Simulation summary

* PtSrSb [P-6m2]: r²SCAN+rVV10 V/N 27 A^3/atom
* Ga$_{5}$AgBa$_{7}$Se$_{15}$ [P31c]: r²SCAN+rVV10 V/N 29 A^3/atom
* Nb3Si5As [C2]: r²SCAN+rVV10 V/N 15 A^3/atom
* TiHf$_{3}$RbN$_{5}$ [R-3m]: DFT (r2SCAN) V/N 13 A^3/atom
* β-V$_{2}$Zn$_{2}$O$_{7}$: r²SCANh V/N 12 A^3/atom [measured: volume = 12.71 Å³/atom (diffraction)]
* Zn$_{8}$Au$_{24}$Th$_{4}$Ba$_{11}$Cs [P6/mmm]: DFT (r2SCAN) V/N 27 A^3/atom
* BaSc3Bi [I4/mmm]: r²SCAN+rVV10 V/N 31 A^3/atom
* OsCoP [Pnma]: DFT (r2SCAN) V/N 12 A^3/atom
* Al$_{9}$Zn$_{5}$ [R-3m]: DFT (r2SCAN) V/N 15 A^3/atom
* Bi$_{7}$Na$_{8}$SbO$_{24}$ [R3]: hybrid DFT (HSE06) V/N 14 A^3/atom
* BeFe$_{8}$BAs$_{4}$ [I422]: DFT (r2SCAN) V/N 12 A^3/atom
* Rh$_{2}$ThAs [Pnma]: r²SCAN+rVV10 V/N 18 A^3/atom
* Pt$_{12}$Ba [I4/mmm]: DFT (r2SCAN) V/N 17 A^3/atom
* tetragonal YLiO$_{2}$: DFT (r2SCAN) V/N 13 A^3/atom [measured: YLiO2 (P21/c): volume = 12.87 Å³/atom (diffraction)]
* SnFeLiO$_{4}$ [Pnma]: r²SCAN+U V/N 11 A^3/atom
* Ge$_{2}$Ta$_{9}$S$_{6}$ [P-62m]: DFT (r2SCAN) V/N 18 A^3/atom